Calculated properties

According to DFT (r2SCAN), Ni₅B₁₆ in No. 51 has a Ni 3d PDOS at E_F (states/eV/Ni atom) of 0.49 and a B 2p PDOS at E_F (states/eV/B atom) of 0.13.

At the DFT (r2SCAN) level, MgScY₄ in No. 123 shows a wavelength of the reflectance dip of 540 nm and a reflectance at the dip of 49 %.

According to DFT (r2SCAN), RuLa₃Ge₂ in No. 62 has a theoretical band gap of 0.00 eV.

According to DFT (r2SCAN), Ir₄ZrHf₂Mg in No. 166 has a ρ × λ (worst axis) of 11.9 ×10⁻¹⁶ Ω m² and a current spin polarization of 46 %.

According to r²SCAN+U shifted to the HSE06 gap, BaCo₂P₂O₈ in No. 148 has a static refractive index n(0) of 1.75, a high-frequency dielectric constant of 3.05, an index of refraction at 589 nm of 1.77, a zero-frequency electronic birefringence Δn(0) of 0.010, an optical anisotropy Δn (589 nm) of 0.010 and an Abbe number of 53.

According to DFT (r2SCAN), Pd₆Y₅Ca in No. 71 has an electric field gradient V_zz at Ca of -0.20 ×10²¹ V/m², an asymmetry parameter η of the Ca EFG tensor of 0.34, a modulus of the calcium nuclear quadrupole coupling e²Qq/h of 0.199 MHz and a highest ν_NQR(Ca) of 0.042 MHz.

At the r²SCAN shifted to the HSE06 gap level, Ba3Lu2MoO9 in P-3m1 shows a static refractive index n(0) of 2.13, a high-frequency dielectric constant of 4.55, an index of refraction at 589 nm of 2.21, a zero-frequency electronic birefringence Δn(0) of 0.006, an optical anisotropy Δn (589 nm) of 0.012 and an Abbe number of 17.

According to r²SCAN+rVV10, TlPbDyBr6 in P-31c has a m_h (∥ ab) of 0.95 m0 and a m*_h,∥c of 1.6 m0.

According to DFT (r2SCAN), W₄ThNa₄O₁₆ in No. 88 has an energy separation ΔE to the next valence band of 0.00 eV.

At the DFT (r2SCAN) level, Cu₃La₃As₄ in No. 220 shows an elastic tensor component C11 of 152 GPa, an elastic tensor component C12 of 48.7 GPa and an elastic tensor component C44 of 43.8 GPa.

According to DFT (r2SCAN), Rh2Zn2Ge in P4/mbm has a theoretical band gap of 0.00 eV.

According to DFT (r2SCAN), GaCuNi in No. 8 has a ρ × λ (worst axis) of 9.68 ×10⁻¹⁶ Ω m².

At the DFT (r2SCAN) level, Tl₂GeF₆ in No. 164 shows an energy separation ΔE to the next valence band of 0.00 eV.

According to DFT (r2SCAN), γ-AlBaF₅ has an elastic tensor component C11 of 122 GPa, an elastic tensor component C12 of 48.5 GPa, an elastic tensor component C13 of 49.9 GPa, an elastic tensor component C22 of 63.8 GPa, an elastic tensor component C23 of 41.3 GPa and an elastic tensor component C33 of 111 GPa.

According to DFT (r2SCAN), Cr2Zn2Al7 in C2/m has a logarithmic volume derivative of the magnetic moment of 2.22 and a B of 95.1 GPa.

At the DFT (r2SCAN) level, α-V₂Cu₃O₈ shows an elastic shear modulus of 34.0 GPa, an elastic modulus of 86.9 GPa, a ν of 0.28, a density ρ of 4.50 g/cm3, a B of 47.1 GPa and an A^U of 3.6. When it is measured, the density is 4.5 g/cm³ (mcbirneyite, calculated from X-ray cell) and the bulk modulus is 52 GPa (high-pressure synchrotron X-ray diffraction).